Simulation summary

crystal & symmetry & case & experiment & functional & cell volume per atom [Å3/atom] \\
\hline
bcc Fe & Im-3m & - & volume = 11.76 Å³/atom (298 K, diffraction) & GGA-PBEsol & 11 \\
tetragonal ordered Cd$_{0.25}$Zn$_{0.75}$O & #115 & (001)-plane biaxial strain: -2.25% & - & LDA & 12 \\
tetragonal Pd$_2$CuIn intermetallic & #123 & (110)-plane biaxial strain: +1% & - & r²SCAN & 15 \\
C6H16Al2Cl4N2 & P-1 & -1% uniaxial strain along [010] & - & HSE06+D3 & 11 \\
monoclinic B$_2$SbAs & #8 & uniaxially strained by +2% along [100] & - & WC & 16 \\
tetragonal Sc$_5$Ag$_4$Zn intermetallic & #123 & - & - & PET-OMAD-S (machine-learned potential) & 19 \\
MgHfBi & P4/nmm & - & - & r²SCAN & 24 \\
triclinic C$_{20}$H$_{10}$N$_4$S$_2$ & #2 & at p = 2 GPa & - & rVV10 & 10 \\